Computed values

formula & symmetry & case & functional & remark & calculated band gap [eV] & measured \\
\hline
PdNiY2Si & Cm, no. 8 & - & LAK & - & 0.00 & - \\
ZnLa2Ca & Immm, no. 71 & - & HSEsol+SOC & - & 0.00 & - \\
ZnLi4N2 & R-3m, no. 166 & (11-20) slab, 7.2 Å thick & GW (G₀W₀@PBEsol) & - & 2.70 & - \\
β-PtO2 & Pnnm & (110) surface, 6.4 Å film & r²SCAN & - & 0.16 & PtO2 (P-3m1): band gap = 1.8 eV (nanostructure, quoted from Jin et al.) \\
Li2FrAs & Pmmn, no. 59 & (010) slab, 7.0 Å thick & HSE06 & - & 1.13 & - \\
IrPdSi2 & P21/m & - & mBEEF & - & 0.00 & - \\
Y2CN2O2 & P-3m1, no. 164 & - & HSE06 & - & 5.21 & - \\
HfTi2Si2 & P4/mbm & (101) surface, 9.0 Å film & PBEsol & - & 0.00 & - \\
Pb3Sn4GeSe2Te6 & Pm, no. 6 & - & PBE0 & doubtful & 1.03 & - \\
Y3PSb2 & I4/mmm, no. 139 & - & r2SCAN-L & - & 0.00 & - \\
CuSrO2 & Cmcm, no. 63 & (100) slab, 8.9 Å thick & r2SCAN+D3(BJ)-ATM & - & 0.00 & CuSrO2 (Cmcm): optical gap = 1.42 eV (roughly, for light polarised along the Cu–O chains, at 300 K, by optical absorption and photoreflectance, on a single crystal) \\
Y4AsTe3 & I4/mmm, no. 139 & (100) slab, 15.0 Å thick & rev-vdW-DF2 & - & 0.00 & - \\
Fe2Co3Ge & P-3m1 & (10-10) surface, 3.4 Å film & HISS & - & 0.00 & - \\
Cu3Pt4W & I4/mmm, no. 139 & (100) slab, 3.9 Å thick & HSE06 & - & 0.00 & - \\
AuMn2N & R-3m, no. 166 & (11-20) slab, 7.2 Å thick & HSE06 & - & 0.00 & - \\
CaMg2CdSe4 & I4/mmm & - & HSE06 & - & 2.00 & - \\
Nb12Ti2Ta & I4/m, no. 87 & - & HSE03 & - & 0.00 & - \\
BaPbZr2O6 & R3 & - & HSE06 & - & 4.55 & - \\
CuO & I4/m & - & HSE06 & - & 0.00 & - \\
Au2Sb & P63/mmc & (0001) surface, 4.3 Å film & HSE06 & - & 0.00 & - \\
InGaBP3 & Cm & - & HSE06 & - & 1.18 & - \\
SrCaNb2O6 & I-42m & (100) surface, 11.2 Å film & vdW-DF-C09 & - & 0.00 & - \\
ZnNiPtTi & I-4m2, no. 119 & (100) slab, 3.8 Å thick & rMS-RPBEl & - & 0.00 & - \\
Ni4CuCo3 & P2/m, no. 10 & - & HSE06 & - & 0.00 & - \\
LiZrPtGa & F-43m & (110) surface, 11.1 Å film & r2SCAN+rVV10 & - & 0.00 & - \\
Ca4Pd2Au & R-3m & - & HSE06 & - & 0.00 & - \\
Ti3Zn2Ga & P4/mmm & - & HISS+SOC & - & 0.00 & - \\
Ag3Mg & P63/mmc, no. 194 & (0001) slab, 4.7 Å thick & BEEF-vdW & - & 0.00 & - \\
Cu9Ag & P4/mmm, no. 123 & (101) slab, 5.1 Å thick & HSE06 & - & 0.00 & - \\
SnGaPt2Ca & P4/nmm, no. 129 & (101) slab, 7.9 Å thick & r²SCAN & - & 0.00 & - \\
Al3Ga2Mg2 & C2/m, no. 12 & - & r2SCAN+D3(BJ) & - & 0.00 & - \\
KGeTe3 & P-1, no. 2 & (001) slab, 6.5 Å thick & N12 & - & 0.33 & - \\